DFT results

Formula & Symmetry & System & Functional & Result & experiment \\
\hline
NaW7 & P-4m2 & +3% biaxial strain in the (110) plane & DFT (PBE) & atomic volume 17.0 Å3/atom & - \\
ErNi₂Si₂ & I4/mmm, No. 139 & (100) biaxial strain, ε = -1.5% & CHGNet 0.3.0 (machine-learned potential) & atomic volume 14.6 Å3/atom & unstrained ErNi2Si2 (I4/mmm): volume = 14.84 Å³/atom (295 K, diffraction) \\
Ga2SeS & - & sheet & WC & theoretical direct gap Eg,dir 2.550 eV & - \\
SnSiC2 & P63mc & - & r2SCAN meta-GGA & effective mass of electrons 0.35 m0 & - \\
Nb₂SiC & P4/mmm, No. 123 & - & PET-OMAD-S (machine-learned potential) & elastic modulus C44 51.91 GPa; Poisson's ratio νH in the Hill approximation 0.311; longitudinal wave velocity of the polycrystalline aggregate 6.936 km s⁻¹; transverse wave speed cT in a polycrystalline solid 3.635 km s⁻¹; θD from the mean sound velocity 504.1 K & - \\
Hf2TiN2O & I4/mmm & at 16 GPa & DFT (PBE) & density of states within about 0.2 eV of the Fermi energy 0.434 states/eV per atom & - \\
TiSnS₄ & P-3m1, No. 164 & keeping the HfSnS₄ lattice & DFT-LDA & orientationally averaged effective hole mass (harmonic average) 0.832 m0 & - \\
TaSiCSn & P3m1, No. 156 & keeping the GeSiCSn lattice & DFT (PBE) & average nearest-neighbor distance ⟨dNN⟩ 2.379 angstrom; avg. 1NN shell distance (Ta site) 3.088 angstrom & - \\